Simulation summary

* Al4Cu [#166]: EAM (force field) shear modulus (VRH average) 31.71 GPa, VRH Young's modulus 84.74 GPa, elastic tensor component C11 143.9 GPa, elastic tensor component C12 72.01 GPa, elastic tensor component C13 60.42 GPa, elastic tensor component C33 111.8 GPa
* Zr3Hf3As3PN2 [#8]: PET-OMAD-S (machine-learned potential) shear modulus (VRH average) 95.44 GPa, VRH Young's modulus 237.2 GPa, maximum zone-centre vibrational frequency of the computational cell 448.9 cm^-1, ΔE_mix vs. R3m HfZrAsP and R3m HfZrAsN 47.60 meV/atom, Poisson's ratio (Hill) 0.243, longitudinal wave velocity of the polycrystalline aggregate 5.522 km/s
* ZnHg2Mg3Se6 [#156]: PBEsol (remark: without LO-TO splitting) highest optical phonon frequency at Γ 315 cm^-1
* Au4PtBa [#65]: HSE06 longitudinal wave velocity of the polycrystalline aggregate 3.257 km/s, polycrystalline shear wave velocity 1.629 km/s, Debye characteristic temperature from elastic data 195.4 K
* Sn2CGe [#186]: PBEsol elastic tensor component C33 161.2 GPa, elastic tensor component C44 31.67 GPa, Poisson's ratio (Hill) 0.309, empirically estimated Vickers hardness 4.943 GPa, longitudinal wave velocity of the polycrystalline aggregate 4.391 km/s, polycrystalline shear wave velocity 2.307 km/s
* Co5TiS6 [#162]: r²SCAN formation energy from the elements -0.52 eV atom⁻¹
* BiP3O4F4 [#1]: rVV10 bulk modulus K 22 GPa
* Ba2Mn4PbGe3 [Amm2]: r²SCAN (remark: doubtful: it relaxed to a cell whose proportions differ from the given one's by over 8%) formation energy from the elements -0.41 eV atom⁻¹
* Ce3P4 [R-3m]: PBEsol elastic tensor component C44 41.95 GPa, Poisson's ratio (Hill) 0.371, longitudinal wave velocity of the polycrystalline aggregate 4.153 km/s, polycrystalline shear wave velocity 1.882 km/s, Debye characteristic temperature from elastic data 223.5 K
* Hg2Pb3Se3Te2 [#8], fixed Cd3Hg2Se3Te2 cell: GW (G0W0@PBEsol) calculated Eg (direct) 1.274 eV
* monoclinic Sc2O3, -1.5% uniaxial deformation along [001]: PBEsol calculated band gap Eg 3.56 eV; vs experiment: unstrained Sc2O3 (Ia-3): band gap = 6.0 eV (approximate)
* Pd3Hf [#221]: r²SCAN atomic volume 15.8 Å³ per atom; vs experiment: Pd3Hf (P63/mmc): volume = 15.57 Å³/atom (diffraction)
* AlMg3B8 [#191]: PET-OMAD-S (machine-learned potential) (remark: without LO-TO splitting) highest optical phonon frequency at Γ 833 cm^-1
* CsTlIn2I4 [P2/m], -0.5% uniaxial strain along [010]: r²SCAN E_strain 0.029 meV/atom, applied uniaxial stress (σ > 0 for tension) -0.039 GPa
* AlIn2N3 [#156]: PBEsol atomic volume 13.8 Å³ per atom
* Mo3V2Hf [#65]: HSE06 (remark: doubtful: it includes the strain energy of another functional's geometry) formation energy from the elements 0.03 eV atom⁻¹